Simulation summary

Compound & Space group & System & Theory & Remark & Result & experiment \\
\hline
calcite-type cobaltous carbonate & - & +3% uniaxial strain along [0001], other dimensions held & DFT (PBEsol) & - & calculated minimum direct band gap 0.397 eV & - \\
GeSe & - & sheet, on the lattice of GeS & HSEsol & - & calculated minimum direct band gap 0.937 eV & - \\
BaGeSi3O9 & P-6c2 & - & DFT (PBE) & - & calculated density 3.895 g/cm3; mean nearest-neighbour (NN) spacing 1.734 angstrom; a-axis length 6.675 angstrom; cell length c 9.682 angstrom; Ge-site bond length averaged over the 6 nearest neighbours 1.904 angstrom & - \\
Ga₄NAs₂Sb & Pmm2, orthorhombic & - & PET-OMAD-S (machine-learned potential) & - & atomic volume 20.5 A^3/atom & - \\
HfTiO4 & P-4m2 & - & DFT (PBE) & - & calculated density 7.515 g/cm3; mean nearest-neighbour (NN) spacing 1.985 angstrom; a-axis length 3.501 angstrom; cell length c 5.234 angstrom; Ti-site bond length averaged over the 4 nearest neighbours 1.961 angstrom & HfTiO4 (Pbcn): density = 7.21 g/cm³ \\
Ba₄PdO₆ & R3̄c, rhombohedral & +2.4% biaxial strain in the (10-10) plane & DFT (r2SCAN) & - & calculated band-gap energy 1.60 eV & - \\
MgAl & R3̄m, rhombohedral & on the lattice of InAl & DFT-LDA & doubtful: it relaxed to a cell whose proportions differ from the given one's by over 8% & average DOS within approximately ±0.2 eV of the Fermi level 0.385 states/eV per atom; average electron speed at the Fermi level 12.11 10⁵ m/s & - \\
MgZnCl4 & C2/m & -1.6% biaxial strain in the (100) plane & PBE+D3(BJ) & - & atomic volume 21.3 A^3/atom & - \\
Ge₅SnN₈ & I4̄, tetragonal & - & PET-OMat-S (machine-learned potential) & - & Voigt–Reuss–Hill shear modulus 81.33 GPa; Young's modulus E in the Hill approximation 209.3 GPa; c11 230.0 GPa; c12 131.2 GPa; c13 131.3 GPa; c33 223.3 GPa & - \\
Ta₂WReS₈ & Pmm2, orthorhombic & -1% biaxial strain in the (010) plane & DFT-LDA & - & average DOS within approximately ±0.4 eV of the Fermi level 0.221 states/eV per atom & - \\
Ir₂GeSi & P4/mmm, tetragonal & - & PET-OMat-S (machine-learned potential) & - & c11 336.1 GPa; c12 103.4 GPa; c13 58.74 GPa; c33 391.6 GPa; c44 -64.29 GPa & - \\
GaInO₃ & Cm, monoclinic & - & HSE06@PBE & - & calculated minimum direct band gap 2.862 eV & GaInO3 (β-Ga2O3 type, C2/m): band gap = 3.3 eV (approximate) \\
SnGe₃O₄ & Cmmm, orthorhombic & - & DFT (PBE) & - & atomic volume 14.3 A^3/atom & - \\
W2C & Pbcn & - & DFT (r2SCAN) & - & average DOS within approximately ±0.4 eV of the Fermi level 0.463 states/eV per atom & - \\
B2 PdIn & - & at 10 GPa & rSCAN & - & atomic volume 16.4 A^3/atom & - \\
InGa₂P₃ & Cm, monoclinic & - & DFT (PBE) & - & ΔHf -0.32 eV atom⁻¹ & - \\
Cd₃SSe₂ & R3, rhombohedral & - & PBEsol+D3 & - & calculated band-gap energy 0.58 eV & - \\
ScNi6AsP3 & P-6m2 & - & MACE-MPA-0 (machine-learned potential) & - & lowest zone-centre optic mode frequency (negative when imaginary) 87.18 1/cm & - \\
Ni₃AgBi & P6̄m2, hexagonal & - & r2SCAN+rVV10 & doubtful: it includes the strain energy of another functional's geometry & ΔHf 0.39 eV atom⁻¹ & - \\
lanthanum aluminium oxide (LaAlO₃) & Imma, orthorhombic & - & optB88-vdW & - & atomic volume 11.2 A^3/atom & LaAlO3 (Pm-3m): volume = 11.11 Å³/atom (diffraction) \\
TiGeO₄ & P4̄m2, tetragonal & at 8 GPa & hybrid DFT (HSE06) & - & calculated minimum direct band gap 3.694 eV & - \\
D023 hafnium trialuminide & - & +1.5% biaxial strain in the (100) plane & vdW-DF-cx & - & average DOS within approximately ±0.2 eV of the Fermi level 0.282 states/eV per atom & - \\
SnCd₃S₄ & P4/mmm, tetragonal & - & SevenNet-l3i5 (machine-learned potential) & doubtful: it includes the strain energy of another functional's geometry & ΔHf -0.47 eV atom⁻¹ & - \\
PbCd₂SeTe₂ & Cm, monoclinic & - & DFT (PBEsol) & without LO-TO splitting & maximum zone-center phonon frequency (no LO-TO splitting) 176 1/cm & - \\